First-principles data

AuScSSe (P3m1) by DFT (LDA) => enthalpy of formation -0.95 eV atom⁻¹
TaSSe, freestanding sheet by DFT-r2SCAN (remark: doubtful) => work function Φ 5.07 eV
Ge3Si3N8 (Imm2), +1% biaxial strain in the (001) plane by DFT-PBE => average electron effective mass 0.38 m_e
ZrTi3O8 (C2/m), P = 6 GPa by MACE-MPA-0 (machine-learned potential) => atomic volume 11.0 Å3/atom
SnZrSe4 (P-3m1) by rev-vdW-DF2 => ρ 5.645 g cm⁻³, average nearest-neighbor distance 2.719 Å, cell length a 3.813 Å, unit cell dimension c 24.56 Å, ⟨dNN⟩ (Sn site, 6-fold coordination) 2.731 Å
ZrTa2C3 (P21/m), +1% uniaxial strain along [001] by DFT-r2SCAN => atomic volume 11.7 Å3/atom
2H-Si by DFT-r2SCAN => calculated Eg^dir 1.383 eV; vs lab value: Si (Fd-3m): smallest direct gap 3.34 eV (at zone centre)
Pt6PbSi2 (P-6), in the unit cell of Pt6GeSi2 by DFT-r2SCAN => electronic density of states near the Fermi level (within about 0.2 eV) 0.167 states/eV per atom
B4N3P (P-6m2) by PET-OMat-S+D3(BJ) (machine-learned potential) => lowest Γ-point phonon frequency excluding acoustic modes (imaginary reported as negative) -474.9 cm-1
AuCuPdSn (P3m1) by DFT-r2SCAN => electronic density of states near the Fermi level (within about 0.2 eV) 0.415 states/eV per atom, Fermi-surface average of vF 7.878 10⁵ m/s
TaNbO5 (Pm), biaxially strained by +2% in the (001) plane by DFT-PBEsol => longest Ta–X distance (X = first-shell neighbor) 2.137 Å, perpendicular strain ε⊥ along the (001) normal -1.231 %
Ba2ZrPbO6 (I4/m), ε_biax = +1.6% in the (001) plane, all other strains zero by DFT-r2SCAN => average electron effective mass 0.37 m_e
SnGeSe2 (Pmn2_1), ε_biax = -2.25% in the (010) plane, all other strains zero by DFT (LDA) => strain energy 9.070 meV/atom, average in-plane normal stress (+ tensile, − compressive) -2.777 GPa
Na2PtO2 (Immm), +1% strain applied along the [001] axis by DFT-r2SCAN => static dielectric constant 8.2
MgAgAs-type ScAuSn by GW (G0W0 from PBEsol) => calculated Eg^dir 1.449 eV
Rb5PI2 (P4/mmm) by PET-OMAD-S+D3(BJ) (machine-learned potential) => atomic volume 50.6 Å3/atom
MgZn3O4 (P3m1), +0.8% uniaxial strain along [1-100] by DFT (LDA) => mean transverse normal strain -0.302 %
SnPtSe4 (C2/m), biaxially strained by -2.4% in the (100) plane by PBE+D3(BJ) => longest Se–X distance (X = first-shell neighbor) 2.687 Å, perpendicular strain ε⊥ along the (100) normal 4.678 %
naquite (FeSi), biaxially strained by +1% in the (111) plane by GLLB-SC => calculated Eg^dir 0.420 eV; vs lab value: unstrained FeSi (P213): smallest direct gap 0.08 eV (single crystal, 4.2 K, infrared reflectivity and THz spectroscopy)
Zn2ZrGeO6 (R3) by HSE06@PBE => calculated Eg 5.07 eV
NbMoNi6 (P-6m2) by DFT-PBE => enthalpy of formation -0.18 eV atom⁻¹
LaYAl2O6 (R32) by DFT-PBE (remark: doubtful: it includes the strain energy of another functional's geometry) => enthalpy of formation -3.23 eV atom⁻¹
Ta2VSi6 (C222) by PET-OMat-S (machine-learned potential) => VRH shear modulus G 128.6 GPa, VRH-averaged elastic modulus E 311.4 GPa
Na4Hg2SbAs (Amm2) by DFT-r2SCAN => electronic density of states near the Fermi level (within about 0.2 eV) 0.304 states/eV per atom
La2RuAlO6 (R-3), -1.5% uniaxial strain along [0001] by DFT-PBE => atomic volume 11.8 Å3/atom
4H-Ge (P6_3/mmc), [1-100]–[11-20] shear strain: +3.6% by Tersoff (force field) => strain energy 5.337 meV/atom, shear stress τ 2.080 GPa
Na4SnO4 (P-1) by DFT-PBE => atomic volume 15.6 Å3/atom; vs lab value: volume 15.05 Å³/atom (293 K, diffraction)
Zn2SSe (P3m1), +1.5% strain applied along the [11-20] axis by rSCAN => calculated Eg 2.04 eV
TiMoN2 (P-6m2), on the lattice of HfMoN2 by DFT-PBEsol => electronic density of states near the Fermi level (within about 0.2 eV) 0.500 states/eV per atom, Fermi-surface average of vF 3.953 10⁵ m/s
CdZnS2 (P3m1) by DFT (LDA) => enthalpy of formation -0.77 eV atom⁻¹
RuCo2IrSi8 (Pmmm) by DFT-PBE (remark: doubtful: it includes the strain energy of another functional's geometry) => enthalpy of formation -0.35 eV atom⁻¹
CoNi2Al6 (P-3m1) by SevenNet-0 (machine-learned potential) (remark: without LO-TO splitting) => highest phonon wavenumber at q = 0 (without LO–TO splitting) 291 cm-1